{"formula": "hexagonal ZnIn2S4", "sg": "P63mc", "xc": "HSE06+D3", "atomic volume [Å³/atom]": 22.1, "expt.": "volume = 22.63 Å³/atom (diffraction)"}
{"formula": "MgInP3O9", "sg": "P-6c2", "xc": "r2SCAN", "atomic volume [Å³/atom]": 13.6}
{"formula": "PoO2", "sg": "P-3m1", "xc": "r²SCAN+D4", "min[E_VB1(k) − E_VB2(k)] for the top two valence bands near the VBM [eV]": 1.41, "hole effective mass in the lightest direction [m_e]": 1.05, "hole effective mass in the heaviest direction [m_e]": 4.06, "vertical energy spacing from the valence band edge to the next band below [eV]": 1.48}
{"formula": "SrHgSiS4", "sg": "Ama2", "xc": "HSE06", "calculated min. direct gap [eV]": 3.33}